Calculated properties

formula	space group	system	method	remark	result	measured
Ta2Nb3N5	P-6m2	neutral Nb vacancy (site 2 of 2), 40-atom cell, from the pure elements	r²SCAN+SOC	doubtful: it includes the strain energy of another functional's geometry	ΔEf 3.97 eV	-
gallium arsenide (GaAs)	-	-	PET-MAD-S 1.6 (machine-learned potential)	-	volume 22.8 Å^3/atom	volume = 22.59 Å³/atom (diffraction)
SbAsO4	-	two-dimensional crystal	r²SCAN	-	ionization potential (IP) 7.00 eV	-
ordered Mg0.5Cd0.5S0.5Se0.5	P3m1, #156	-	SevenNet-0 (machine-learned potential)	-	c44 12.48 GPa; Poisson's ratio from the Hill-averaged bulk and shear moduli 0.362; polycrystalline longitudinal sound velocity 4.019 km/s; aggregate shear-wave velocity VS 1.866 km/s; elastic Debye temperature θD 210.0 K	-
scandium bismuth oxide (Sc3BiO6)	R3, #146	-	GGA-PBEsol	-	electron band mass 1.29 m_e	-
In3NPAs	P3m1, #156	neutral P monovacancy (VP), 24-atom cell, from the pure elements	MACE-MPA-0 (machine-learned potential)	-	ΔEf 1.57 eV	-
BN	-	two-dimensional crystal, under +1.6% of biaxial strain in its plane	HSE06@PBE	-	computed widest band gap in the vicinity of the Fermi level 5.685 eV; computed energy separation between the highest filled and lowest empty states 5.685 eV	-
ZnMgGeO4	C2/m, #12	N atom occupying an O lattice site (NO) (site 1 of 3), 12.5% N	optB88-vdW	-	net spin magnetisation per cell 1 μB; largest atomic spin magnetic moment 0.519 μB	-
(001)-oriented MnP-type PtSi surface	-	11.9 Å film	GGA-PBE	-	work function φ 4.63 eV	PtSi (Pnma): work function = 5.4 eV (300 K)
KAlTe2	I4/mcm	-	GGA-PBEsol	-	volume 31.2 Å^3/atom	-
(10-10)-oriented wurtzite GaSb surface	P6_3mc, #186	14.9 Å film	LDA	-	electron affinity 4.08 eV	GaSb (F-43m): electron affinity = 4.06 eV (approximate value)
ordered Hf0.5Zr0.5GeO4	I-4, #82	neutral Ge monovacancy (VGe) (site 1 of 2), 24-atom cell, from the pure elements	GGA-PBE	doubtful: it includes the strain energy of another functional's geometry	ΔEf 10.05 eV	-
ReWS2TeSe	Pm, #6	-	GGA-PBE	doubtful: it includes the strain energy of another functional's geometry	formation energy from the elements -0.32 eV per atom	-
HfSnO4	P21/c	(010) surface, 9.6 Å film	HSE06@PBE	-	computed energy band gap 4.09 eV	-
ordered WSe0.25S1.75	-	neutral S monovacancy (VS) (site 3 of 3) in a sheet, 36-atom cell	GGA-PBE	doubtful	electron affinity 4.21 eV	-
6R-CaSi2	R-3m	(11-20) surface, 3.9 Å film	r²SCAN	-	density of states within about 0.2 eV of the Fermi energy 0.457 states/eV per atom	-
MoRu	P-6m2	(11-20) surface, 4.1 Å film	SevenNet-0 (machine-learned potential)	-	specific surface energy 2.61 J/m^2	-
VLi5P2O9	I4/mcm, #140	-	GGA-PBE	-	computed widest band gap in the vicinity of the Fermi level 2.045 eV; computed energy separation between the highest filled and lowest empty states 0.000 eV	-
SnGe2Si21	Cm, #8	-	PET-OMat-S (machine-learned potential)	-	formation energy from the elements 0.04 eV per atom	-
ordered MnSe0.75Te0.25	Amm2, #38	-	PBE+D3(BJ)	-	formation energy from the elements -0.26 eV per atom	-
lanthanum scandium tantalum oxide (LaScTa2O8)	I-4, #82	-	GGA-PBEsol	-	volume 12.2 Å^3/atom	-
wurtzite AlP	P63mc	-	PBE+rVV10L	doubtful: it includes the strain energy of another functional's geometry	formation energy from the elements -0.60 eV per atom	AlP (F-43m): formation enthalpy = -166.5 kJ/mol (single crystal, 298 K)
(10-10)-oriented Zr3CN2 surface	P-3m1, #164	11.3 Å film	LDA	-	work function φ 3.86 eV	-
(11-20)-oriented WC-type VN surface	P-6m2, #187	5.4 Å film	PET-OMat-S (machine-learned potential)	-	specific surface energy 3.03 J/m^2	-